Calculated properties

MgCdAs2O7 (space group C2)
functional: PBE+D3
remark: doubtful
hole effective mass mh* harmonically averaged over directions: 2.053 m0

In2SeS (space group P-6m2)
functional: GLLB-SC
average electron effective mass: 0.14 m0

CuSbS2 (space group Amm2)
functional: PBE+D3
formation energy per atom: -0.11 eV atom⁻¹
experimental value: CuSbS2 (Pnma): formation enthalpy -119 kJ/mol, or -0.308 eV/atom (298 K, EMF)

Pb2SSe (space group R-3m), at 1 GPa
functional: MACE-MPA-0 (machine-learned potential)
remark: without LO-TO splitting
maximum zone-center phonon frequency (no LO-TO splitting): 184 cm⁻¹

hexagonal InGaO3, -1% biaxial strain in the (0001) plane
functional: GGA-PBEsol
average electron effective mass: 0.19 m0

L10 NiFe, -3% biaxial strain in the (001) plane
functional: PET-OMat-S (machine-learned potential)
E(ε) − E(0): 15.44 meV atom⁻¹
mean biaxial stress (tension positive): -4.606 GPa

HfZrO4 (space group R-3m)
functional: GGA-PBE
formation energy per atom: -3.37 eV atom⁻¹

Ge2Si3O10 (space group C2)
functional: GGA-PBEsol
remark: doubtful: it includes the strain energy of another functional's geometry
formation energy per atom: -2.37 eV atom⁻¹

Pd3Fe (space group R-3m)
functional: revTPSS
calculated electronic band gap: 0.00 eV
experimental value: Pd3Fe (Pm-3m): band gap 0 eV (a metal, no gap)

Na2NiO2 (space group Immm), +2% uniaxial strain along [100]
functional: B3LYP
calculated electronic band gap: 3.65 eV

MoSiC2 (space group P-4m2)
functional: GGA-PBE
D_calc: 5.191 g cm⁻³
avg. NN distance rNN: 1.946 Å
unit-cell parameter a: 3.140 Å
c: 4.805 Å
mean bond length between the Mo site and its 4 nearest neighbours: 2.042 Å

Y2ScInN4 (space group Cm), +1% biaxial strain in the (001) plane
functional: PBE0+D3(BJ)-ATM
calculated direct band gap: 2.988 eV

LuCo3B2 (space group P6/mmm)
functional: CHGNet 0.3.0 (machine-learned potential)
atomic volume: 10.7 Å³/atom
experimental value: volume 10.77 Å³/atom (diffraction)

sellaite (MgF2)
functional: GGA-PBE
calculated electronic band gap: 6.85 eV
experimental value: optical gap 11.8 eV (single crystal)

Ga5As3Sb2 (space group R3m), +0.5% biaxial strain in the (0001) plane
functional: GGA-PBE
calculated electronic band gap: 0.00 eV
experimental value: GaAs0.6Sb0.4 (alloy, F-43m): band gap 0.95 eV (298 K, E0 transition; flash-evaporated films and bulk samples, optical measurement)

CuInAsCl (space group I2_12_12_1), -1% biaxial strain in the (100) plane
functional: PET-OMat-S (machine-learned potential)
E(ε) − E(0): 0.680 meV atom⁻¹
mean biaxial stress (tension positive): -0.421 GPa

zinc-blende ZnS (space group F-43m), -2.4% biaxial strain in the (001) plane
functional: r²SCAN
hole effective mass mh* harmonically averaged over directions: 0.394 m0
experimental value: unstrained ZnS (zincblende, F-43m): hole mass 0.59 m_e (300 K)

wurtzite AlAs
functional: rSCAN
atomic volume: 22.9 Å³/atom
experimental value: AlAs (F-43m): volume 22.67 Å³/atom (diffraction)

Sn2Si4C5Ge (space group P3m1)
functional: r²SCAN
unit-cell parameter a: 3.356 Å
c: 16.90 Å
D_calc: 4.859 g cm⁻³
avg. NN distance rNN: 1.980 Å
shortest C–neighbor distance in the first coordination shell: 1.857 Å
maximum first-shell bond length around carbon: 2.213 Å

MoReSe4, sheet
functional: PBEsol+SOC
work function φ: 4.37 eV

cubic Na2WO4, -1.5% uniaxial strain along [111]
functional: GGA-PBEsol
atomic volume: 13.4 Å³/atom
experimental value: unstrained Na2WO4 (Fd-3m): volume 13.59 Å³/atom (298 K, diffraction)

CsRbMg2Cl6 (space group P-6m2), -1% biaxial strain in the (0001) plane
functional: GGA-PBE
atomic volume: 28.6 Å³/atom

In2NP (space group P3m1), +0.8% uniaxial strain along [1-100]
functional: MACE-MPA-0 (machine-learned potential)
atomic volume: 20.7 Å³/atom

CuAu-ordered GaAlN2 (space group P-4m2)
functional: HSE06@PBE
calculated electronic band gap: 4.17 eV